First-principles data

Calculations on NiFeB (No. 46) with r2SCAN meta-GGA yield a density of states within about 0.4 eV of the Fermi level of 0.543 states/eV per atom, a spin polarisation near the Fermi level of -54.31 % and a largest spin moment on one atom of 2.386 μB. Calculations on a (010)-oriented surface of Al2InAs3 (No. 44) (6.2 Å thick) with HSEsol yield an electron affinity of 4.90 eV. With MEAM (force field), we obtain for a (110)-oriented surface of L10 PtNi (9.5 Å thick) a surface energy of 2.18 J/m2. With r2SCAN meta-GGA, we obtain for neutral V_As (site 1 of 2) in ordered GaP0.5As0.5 (No. 8) (32-atom simulation cell) a mean outward shift of the defect site's first shell of neighbours of -0.187 Å and a largest shift of a host atom of 0.568 Å. Calculations on AlInNSb (No. 156) with DFT (PBEsol) yield a volume of 21.2 Å³/atom. With DFT (PBEsol), we obtain for a (100)-oriented surface of ZnLaSbO (No. 129) (6.3 Å thick) an ionization energy of 2.90 eV. With DFT (PBEsol), we obtain for B2 HgCa a density of states within about 0.4 eV of the Fermi level of 0.596 states/eV per atom. With r2SCAN meta-GGA, we obtain for trigonal K1.5Na0.5CrO4 a lattice constant a of 5.822 Å and a lattice constant c of 7.487 Å. As measured, it has a = 5.858, c = 7.523 Å. With r2SCAN meta-GGA, we obtain for neutral V_Ga in ordered AgAl0.5Ga0.5S2 (No. 82) (32-atom simulation cell) a mean outward shift of the defect site's first shell of neighbours of -0.009 Å and a largest shift of a host atom of 0.267 Å. Calculations on a sheet of ZrSSe (P3m1) (3 layers) with HSE06@PBE yield a calculated band gap of 1.49 eV. In experiments on bulk ZrSSe (alloy, P-3m1), the band gap is 1.32 eV (optical absorption). With r2SCAN meta-GGA, we obtain for a (010)-oriented surface of ordered Zr0.5Hf0.5O2 (No. 59) (5.3 Å thick) a surface energy of 1.95 J/m2. With PBE+D3(BJ), we obtain for neutral V_Au (3-fold site) in PbAu2P2 (No. 63) (vs. pure elements, 30 atoms/cell) (remark: doubtful: it includes the strain energy of another functional's geometry) a defect formation energy of 0.68 eV.